First-principles data

Q: What does DFT (r2SCAN) give for a (010) film of Sc3RhGaAl2Sn2 (about 12 Å thick ({10-10} on the underlying hexagonal axes), with Mg for the outermost Sc)?
A: The WF is 3.9 eV.

Task: estimate the MACE-MPA-0 (machine-learned potential) result for Cs2NiH4 (space group I4/mmm).
Answer: E_f -0.2 eV atom⁻¹

Task: estimate the DFT (r2SCAN) result for the (11-20) surface of V3CrAl2C2 (space group P3m1) (5.7 Å film) (remark: doubtful).
Answer: magnetic moment per atom 0.2 μB/atom

Task: estimate the DFT (r2SCAN) result for Sr2CdTeO6 (space group C2/m).
Answer: calculated min. direct gap 2.542 eV
When Sr2CdTeO6 (P21/c) is measured, the band gap is 3.8 eV (powder, diffuse reflectance).